TaNbC [P3m1, No. 156], under uniaxial strain of -1.5% in the [0001] direction by DFT-PBE => cell volume per atom 14 Å³/atom
Ga3As2Sb [P2/m, No. 10] by DFT-PBEsol => cell volume per atom 20 Å³/atom
SnSiGe2 [P3m1, No. 156], +0.8% isotropic strain within the (0001) plane by PET-OMat-S (machine-learned potential) => cell volume per atom 26 Å³/atom
GeSi2O6 [C2, No. 5] by DFT-PBE => cell volume per atom 14 Å³/atom
Mg3ZnO4 [Pm-3m, No. 221] by RPBE => cell volume per atom 10 Å³/atom
orthorhombic Ta3N5 by revPBE => cell volume per atom 13 Å³/atom; vs lab value: volume = 12.82 Å³/atom (diffraction)
zinc-blende BeSe, under uniaxial strain of -2.4% in the [111] direction by PBE+D3(BJ) => cell volume per atom 16 Å³/atom
CoNiSi4 [R-3m, No. 166], +2% isotropic strain within the (0001) plane by DFT-r2SCAN => cell volume per atom 13 Å³/atom
SrHgPBr [Pmm2], +1% uniaxial strain along [001] by PET-OMAD-S+D3(BJ) (machine-learned potential) => cell volume per atom 27 Å³/atom
SnCSi2O8 [C2, No. 5], -1.5% isotropic strain within the (001) plane by MACE-MPA-0 (machine-learned potential) => cell volume per atom 12 Å³/atom
SnF2 [P41212, No. 92] by CHGNet 0.3.0 (machine-learned potential) => cell volume per atom 19 Å³/atom; vs lab value: SnF2 (P212121): volume = 18.11 Å³/atom (diffraction)
GeSSe [P3m1], +0.5% uniaxial strain along [1-100] by PBE+D3 => cell volume per atom 22 Å³/atom